[SevenNet-0 (machine-learned potential)] ordered HgSe0.4Te0.6 (C2, no. 5): mean atomic volume = 34.6 Å³ per atom
[MS2] ordered Hf0.5Zr0.5MoSi (Pmc21, no. 26): density of states within about 0.4 eV of the Fermi energy = 0.435 states/eV per atom
[DFT (PBEsol)] Ba2ZnMoO6 (Fm-3m), -1.5% biaxial strain in the (001) plane (remark: doubtful): harmonic mean of the directional hole effective masses = 0.750 m0
[PET-OMAD-S (machine-learned potential)] Al3PAs2 (P3m1, no. 156), on the lattice of Ga3PAs2: elastic constant C44 = 32.33 GPa, Poisson's ratio from the Hill-averaged bulk and shear moduli = 0.290, longitudinal sound speed in the polycrystalline material = 6.153 km/s, v_t (polycrystal) = 3.349 km/s, θ_D from elastic constants = 398.1 K
[MEAM (force field)] B1 niobium(IV) carbide, -1.6% biaxial strain in the (001) plane: mean atomic volume = 11.6 Å³ per atom [experimental value: unstrained NbC (Fm-3m): volume 11.16 Å³/atom (diffraction)]
[DFT (PBEsol)] Cs2PdI6 (Fm-3m), on the lattice of Rb2PdI6: average distance from each atom to its closest neighbor = 2.954 Å, average distance from the Cs site to its 12 nearest neighbors = 3.905 Å
[DFT (PBEsol)] ordered PbZr0.5Ti0.5O3 (P4mm, no. 99), -1.2% biaxial strain in the (110) plane: harmonic mean of the directional hole effective masses = 0.501 m0, strain energy per atom = 2.913 meV per atom, average in-plane normal stress (+ tensile, − compressive) = -2.681 GPa
[HSE06 hybrid DFT] TiGe3O8 (Immm, no. 71): calculated E_g (direct) = 3.427 eV
[rev-vdW-DF2] Pb3Ge2 (R-3m): density of states within about 0.2 eV of the Fermi energy = 0.523 states/eV per atom
[LAK] PdAs2O6 (palladium(II) metaarsenate) (P-31m, no. 162): density of states within about 0.2 eV of the Fermi energy = 0.464 states/eV per atom
[MACE-MPA-0 (machine-learned potential)] InNbN2Br2, sheet: formation energy per atom = -0.64 eV per atom
[SevenNet-0 (machine-learned potential)] Ba6ZrSnO2 (P4/mmm, no. 123): G_VRH = 13.45 GPa, Young's modulus (Voigt–Reuss–Hill average) = 36.28 GPa, elastic constant C11 = 58.85 GPa, elastic constant C12 = 29.38 GPa, elastic constant C13 = 31.01 GPa, elastic constant C33 = 58.90 GPa
[DFT (PBE)] cubic potassium niobium oxide: formation energy per atom = -2.53 eV per atom [experimental value: KNbO3 (orthorhombic perovskite, Amm2): formation enthalpy -1336 kJ/mol, or -2.769 eV/atom (powder, 298 K, oxide melt solution calorimetry with thermochemical cycle)]
[SevenNet-l3i5 (machine-learned potential)] CSi3O8 (Fmm2, no. 42): formation energy per atom = -2.24 eV per atom
[MACE-MPA-0+D3(BJ) (machine-learned potential)] pyrochlore Y2Hf2O7 (Fd-3m), -3% biaxial strain in the (001) plane: mean atomic volume = 12.5 Å³ per atom
[MACE-MPA-0 (machine-learned potential)] Cu4PAs (P4mm): mean atomic volume = 13.8 Å³ per atom
[PBE+D3(BJ)] ordered Hf0.75Zr0.25S1.25Se0.75 (Cm, no. 8), +1% biaxial strain in the (100) plane, other dimensions held: effective mass of electrons = 0.54 m0
[revPBE] Ag3Cu3Sn2 (Pm, no. 6): formation energy per atom = 0.07 eV per atom
[PET-OMAD-S (machine-learned potential)] ordered Ta0.25Nb0.75N (P3m1, no. 156), at 6 GPa: mean atomic volume = 10.4 Å³ per atom
[HSE06@PBE] Al2GaP3 (Imm2, no. 44): calculated electronic band gap = 2.29 eV
[HSE06@PBE] YAl5N6 (P3m1, no. 156), +3% biaxial strain in the (11-20) plane: calculated electronic band gap = 3.59 eV
[AM05] TaVN2 (P-6, no. 174) (remark: doubtful: it includes the strain energy of another functional's geometry): formation energy per atom = -1.14 eV per atom
[MACE-MPA-0 (machine-learned potential)] TaZrC (P3m1, no. 156) (remark: without LO-TO splitting): top zone-centre optical mode = 437 cm^-1
[DFT (PBE)] K4CdAs2 (R-3m, no. 166): effective mass of electrons = 0.24 m0